Simulation summary

With HSEsol, we obtain for a neutral Na-on-Sr antisite in NaSr2Ta3O9 in P-3m1 (30-atom cell) a DOS within ~0.4 eV of EF of 0.153 states/eV per atom. Calculations on Li2MnSe4Sn in I-4 with DD-r2SCANH yield a calculated widest gap in the density of states around EF of 2.854 eV, a calculated energy gap between occupied and unoccupied states of 2.854 eV and a highest spin moment of any atom of 4.517 μ_B. Experiment gives Li2MnSe4Sn (orthorhombic) a band gap of 2.03 eV. With BLYP, we obtain for a (11-20) film of SrAgCu (about 11 Å thick) a vacuum work function of 2.35 eV. Calculations on Te6Zr5 in P-3m1 with HSE06 hybrid DFT yield a DOS within ~0.4 eV of EF of 0.420 states/eV per atom. Calculations on Cd substituting for Cr in AgCrTiS4 in P2/m (1 in 4) with GGA-PBEsol (remark: doubtful: the moment doesn't fit the electron count, so bands are partly filled on this k-mesh) yield a calculated energy gap between occupied and unoccupied states of 0.000 eV. Calculations on La_{Ca} in Ca2Ir3RuSi4 in P-4m2 (1 in every 8 substituted) with PET-MAD-S 1.6 (machine-learned potential) yield a substitution energy of -0.72 eV. With r2SCAN meta-GGA, we obtain for IrNb2PdSi2 in Pmc21 an atomic volume of 14.9 Å^3/atom. With r2SCAN meta-GGA, we obtain for the AuIr2La3Mg3 (10-10) surface in P-62m (film thickness 19.6 Å) a DOS within ~0.2 eV of EF of 0.627 states/eV per atom. With r2SCAN+rVV10, we obtain for V_{Ni}^× (site 1 of 4) in La3Ni8Y in Cm (36-atom simulation cell, with respect to the elemental phases) a defect formation energy of 1.79 eV. With WC, we obtain for the AlTa2 (101) surface in I4/mcm (film thickness 13.9 Å) (remark: doubtful: it includes the strain energy of another functional's geometry) an E_surf of 2.65 J/m^2. Calculations on the BrCsI2 (001) surface in Pnma (film thickness 14.5 Å) with HISS+SOC yield a calculated direct band gap of 3.182 eV. With HSE06 hybrid DFT, we obtain for Al_{Ge} in Co6Ge2Si in P-62m (1 in every 6 substituted) (remark: doubtful: the cells may be in different spin or electronic states, so their differences needn't come from the stated change) a DOS within ~0.4 eV of EF of 0.119 states/eV per atom, an electron spin polarization in an energy window around EF of 62.16 %, a total spin moment ms of the cell of 25 μ_B and a highest spin moment of any atom of 1.694 μ_B. Calculations on AlO3Sc perovskite in Pnma with rigid-ion Morse (force field) yield an atomic volume of 9.5 Å^3/atom. As measured, AlO3Sc (Pnma) has a volume of 9.30 Å³/atom (293 K, diffraction). Calculations on AlNi3Ru2Si4 in Cmmm with r2SCAN meta-GGA yield a density ρ of 7.364 g/cm^3, a mean nearest-neighbour distance of 2.417 Å, an a of 4.025 Å, a lattice parameter b of 20.06 Å, a c of 2.890 Å and a mean bond length at the Al site for 14-fold coordination of 2.628 Å. With r2SCAN meta-GGA, we obtain for Ag_{Cd} (next to 3 S and 1 Te) in Cd2S3Te3Zn4 in P3m1 (1 in every 8 substituted) (remark: doubtful) a total spin moment ms of the cell of 0.468 μ_B and a highest spin moment of any atom of 0.072 μ_B. Calculations on the Al3GaInP5 (11-20) surface in R3m (film thickness 5.9 Å) with LAK yield a calculated direct band gap of 1.028 eV. With SG4, we obtain for a neutral La vacancy (next to 4 Cl and 2 In) in La4InCl5 in P-1 (30-atom cell) a DOS within ~0.4 eV of EF of 0.514 states/eV per atom. With r2SCAN+D3(BJ), we obtain for Zn substituting for Hg (next to 2 Se and 2 Te) in Cd3Hg2Se4Te in P1 (1 in 6) a substitution energy of -0.98 eV. With SevenNet-l3i5 (machine-learned potential), we obtain for C4MoSiW2 in P3m1 an atomic volume of 12.1 Å^3/atom. With r2SCAN meta-GGA, we obtain for AlCa4Zn2 in R-3m an atomic volume of 28.0 Å^3/atom. Calculations on the Cd2Hg2MgSe5 (100) surface in I-4m2 (film thickness 6.5 Å) with HSE06 hybrid DFT yield a calculated bandgap energy of 1.84 eV. With optPBE-vdW, we obtain for Cl substituting for O (3-fold site) in MgNi4O8 in R-3m (1 in 16) (remark: not the ground state) a substitution energy of 0.86 eV. With DD-RSH-CAM, we obtain for Pb substituting for Ca in CaWO4 in I41/a (25% Pb) a calculated widest gap in the density of states around EF of 6.418 eV and a calculated energy gap between occupied and unoccupied states of 6.418 eV. With HSE06 hybrid DFT, we obtain for the AuIn2Ni2 (101) surface in P4/mbm (film thickness 12.0 Å) a calculated bandgap energy of 0.00 eV. Calculations on V_{Sc}^× (site 1 of 6) in MgNSc3 in P1 (30-atom simulation cell, with respect to the elemental phases) with HSE06 hybrid DFT (remark: doubtful: it includes the strain energy of another functional's geometry) yield a defect formation energy of 2.96 eV. With PET-OMat-S (machine-learned potential), we obtain for Fe4Pd4Ni in I4/mmm (remark: without LO-TO splitting) a highest-frequency Γ mode without LO–TO splitting of 233 1/cm. Calculations on TiCo2Ni3Al4 in P4mm with r2SCAN meta-GGA yield an E_form of -0.56 eV atom⁻¹. With GGA-PBEsol, we obtain for the Co2Fe2NiPt (10-10) surface in P-3m1 (film thickness 3.5 Å) an E_surf of 2.46 J/m^2. Calculations on Te_{P} in a sheet of P (1 in every 48 substituted) with HSE06 hybrid DFT (remark: doubtful) yield a vacuum work function of 4.40 eV. Calculations on V_{Ni}^× (next to 10 Ni) in HfNi11P in C2/m (supercell of 26 atoms) with r2SCAN meta-GGA (remark: doubtful: two programs disagree under PBEsol) yield a total spin moment ms of the cell of 8.113 μ_B. With HISS, we obtain for Ba3Hf2VO9 in P-3m1 a highest spin moment of any atom of 0.876 μ_B. Calculations on Sc5CNCl7 in Cm (middle pair) with PET-MAD-S 1.6 (machine-learned potential) yield a binding energy Eb of the defect pair (negative for attraction) of 0.369 eV.